Q: What does revTPSS give for Zr4CN3 in #12?
A: The density of states N(E) averaged over approximately E_F ± 0.4 eV is 0.286 states/eV per atom.

Task: estimate the DFT-PBE result for ordered Hf0.5Ti0.5N in #5.
Answer: density of states N(E) averaged over approximately E_F ± 0.4 eV 0.401 states/eV per atom

Task: estimate the DFT-PBEsol result for a (110) slab of Ni2CoFeB2 in #42 (5.4 Å thick layer).
Answer: magnetic moment 0.6 μ_B/atom

Measurements on FeNi3 (Pm-3m) find a = 3.552 Å (Cu3Au (L1_2) type, ordered state).
Q: What does DFT-PBEsol give for L12 FeNi3 in Pm-3m?
A: The cell parameter a is 3.487 angstrom, the density is 9.087 g/cc, the average distance from each atom to its closest neighbor is 2.465 angstrom and the smallest interatomic separation is 2.465 angstrom.

Q: What does DFT-PBE give for a Te_S center in copper disulphide in #205 (6.25% Te doping)?
A: The density of states N(E) averaged over approximately E_F ± 0.4 eV is 0.509 states/eV per atom.

Task: estimate the DFT-PBE result for the (10-10) surface of Sc2Pb in P63/mmc (13.3 Å film).
Answer: γ_surf 1.0 J m⁻²

Task: estimate the HSE03 result for a neutral Ti vacancy in TiSi2C3 in I-4m2 (54-atom cell).
Answer: computed largest spacing between adjacent energy levels near the Fermi level 0.213 eV and computed HOMO-LUMO gap 0.000 eV

Task: estimate the DFT-r2SCAN result for a neutral Ta_i center in NbTaO5 in #6 (28-atom supercell, referenced to the pure elements) (remark: doubtful: it includes the strain energy of another functional's geometry).
Answer: ΔE_f 1.1 eV

Task: estimate the PET-OMat-S (machine-learned potential) result for BPC2 in #17.
Answer: compression modulus 244 GPa

Task: estimate the DFT-PBEsol result for the (001) surface of MgSiO3 in C2/m (22.1 Å film).
Answer: γ_surf 1.6 J m⁻²

Q: What does MACE-MPA-0 (machine-learned potential) give for a Ge_B center in Be2CsBO3F2 in #155 (1 in every 4 substituted)?
A: The energy of substitution is 4.5 eV.

Q: What does PET-OMAD-S (machine-learned potential) give for boron monoarsenide in #194 (remark: doubtful: it includes the strain energy of another functional's geometry)?
A: The enthalpy of formation is 0.5 eV atom⁻¹.

Q: What does DFT-PBEsol give for a (010) slab of ordered Na0.5Li0.5AlO2 in #12 (4.3 Å thick layer)?
A: The ionization energy is 5.0 eV.

Task: estimate the DFT-PBE result for a sheet of TaMoS4.
Answer: work function 6.0 eV

Q: What does DFT-PBEsol give for a (11-20) slab of ordered LiTa0.5Nb0.5O3 in #148 (7.7 Å thick layer)?
A: The γ_surf is 1.2 J m⁻².

Task: estimate the DFT-r2SCAN result for a Nb_Ti center in ordered Hf0.5Ti0.5O2 in #109 (1 in every 6 substituted).
Answer: cell parameter a 6.687 angstrom, cell parameter along the c axis 6.204 angstrom, average distance from the dopant site to its 6 nearest neighbors 2.005 angstrom and volume change per atom 1.171 %

Q: What does AM05 give for a neutral N_i center in ordered Ga0.5Al0.5N in #156 (cell size N_atoms = 48)?
A: The net μ_spin per cell is 1 Bohr magnetons and the maximum spin magnetic moment on a single atom is 0.355 Bohr magnetons.

Task: estimate the DFT (LDA) result for a neutral V_Mo center (site 4 of 4) in MoSTe in #156 (cell size N_atoms = 36).
Answer: density of states N(E) averaged over approximately E_F ± 0.4 eV 0.266 states/eV per atom

As measured, HfS0.5Se1.5 (alloy, P-3m1) has a band gap of 1.35 eV (300 K, optical absorption edge).
Q: What does HSE06@PBE give for ordered HfS0.5Se1.5 in #6?
A: The computed largest spacing between adjacent energy levels near the Fermi level is 1.291 eV and the computed HOMO-LUMO gap is 1.291 eV.

Q: What does HSE06@PBE give for a 2D sheet of t-barium tin tetrafluoride (layer count 1)?
A: The E_vac − E_CBM is 1.2 eV.

Q: What does PET-OMAD-S (machine-learned potential) give for a Ge_Si center in B20 ruthenium monosilicide (1 in every 16 substituted)?
A: The energy of substitution is 0.8 eV.

Task: estimate the PET-MAD-S 1.6 (machine-learned potential) result for a (001) slab of ordered Ge0.5Si0.5O2 in #4 (14.3 Å thick layer).
Answer: γ_surf 1.7 J m⁻²

Experiment gives HgTe (F-43m) an electron affinity of 5.5 eV.
Task: estimate the DFT-r2SCAN result for a (110) slab of zinc-blende mercury(II) telluride (11.5 Å thick layer).
Answer: E_vac − E_CBM 4.5 eV

Q: What does DFT-PBE give for Nb4ZnAg2Al6Si3 in Pmm2?
A: The enthalpy of formation is -0.3 eV atom⁻¹.

Q: What does DFT-PBEsol give for Au2Y3 in #127?
A: The enthalpy of formation is -0.7 eV atom⁻¹.

Q: What does PET-MAD-S 1.6 (machine-learned potential) give for ordered AlAs0.75Sb0.25 in #38?
A: The cell volume per atom is 25 Å³ per atom.

Task: estimate the optB88-vdW result for ordered In0.4Ga0.4Al0.2P in #44 (remark: doubtful: it includes the strain energy of another functional's geometry).
Answer: enthalpy of formation -0.4 eV atom⁻¹

Task: estimate the DFT-r2SCAN result for AlNb2TaCN3 in #25.
Answer: cell volume per atom 10 Å³ per atom

Q: What does SevenNet-0 (machine-learned potential) give for Ta3SbO8F4 in Fmmm?
A: The highest zone-center phonon frequency of the computed cell is 968.6 1/cm.

Task: estimate the vdW-DF-C09 result for the (001) surface of LiBeAs in P4/nmm (18.2 Å film).
Answer: ionization energy 3.1 eV

Task: estimate the DFT-PBEsol result for tetragonal zirconium trialuminide.
Answer: density of states N(E) averaged over approximately E_F ± 0.4 eV 0.273 states/eV per atom

Q: What does DFT-PBEsol give for a (001) slab of elemental iron in #225 (8.5 Å thick layer) (remark: doubtful)?
A: The average distance from each atom to its closest neighbor is 2.354 angstrom, the film thickness (nucleus to nucleus) is 6.668 angstrom and the smallest interatomic separation is 2.341 angstrom.